With r²SCAN+rVV10, we obtain for C14H8N2O4 (space group Pc) a mean atomic volume of 9.9 Å³ per atom.
Calculations on TlSr2CoO5 (space group Cmc2_1) with r²SCAN+U yield a mean atomic volume of 14.0 Å³ per atom.
With DFT (r2SCAN), we obtain for YCd3 (space group Cmcm) a mean atomic volume of 23.3 Å³ per atom. In experiments on it, the volume is 23.13 Å³/atom (diffraction).
With r²SCAN+rVV10, we obtain for Ba2AuBi5 (space group I4mm) a mean atomic volume of 34.0 Å³ per atom.
Calculations on Ta8Zn (space group I4/mmm) with DFT (r2SCAN) yield a mean atomic volume of 17.6 Å³ per atom.
With DFT (r2SCAN), we obtain for Pd6PtBi2 (space group C2/m) a mean atomic volume of 17.1 Å³ per atom.
With DFT (r2SCAN), we obtain for Ca2TlN (space group Cmcm) a mean atomic volume of 22.2 Å³ per atom.
With DFT (r2SCAN), we obtain for BaInF5 (space group P2_1/c) a mean atomic volume of 16.2 Å³ per atom.
With DFT (r2SCAN), we obtain for Mn2Pt4Zn3 (space group C2/m) a mean atomic volume of 14.4 Å³ per atom.
With DFT (r2SCAN), we obtain for Hf2Zr3Rh (space group Cmmm) a mean atomic volume of 21.0 Å³ per atom.
Calculations on Y5IrPd2 (space group Pbam) with DFT (r2SCAN) yield a mean atomic volume of 25.0 Å³ per atom.
With DFT (r2SCAN), we obtain for Sr2AcPaO6 (space group P2_1/c) a mean atomic volume of 17.1 Å³ per atom.
Calculations on Ba2AgGa (space group P2_1/m) with DFT (r2SCAN) yield a mean atomic volume of 35.6 Å³ per atom.
With DFT (r2SCAN), we obtain for La2Ni4AlP3 (space group P-4m2) a mean atomic volume of 15.6 Å³ per atom.
Calculations on Rb2RuOs3O12 (space group R-3m) with DFT (r2SCAN) yield a mean atomic volume of 14.3 Å³ per atom.
With DFT (r2SCAN), we obtain for Hf4CoGe (space group P4/mcc) a mean atomic volume of 18.6 Å³ per atom.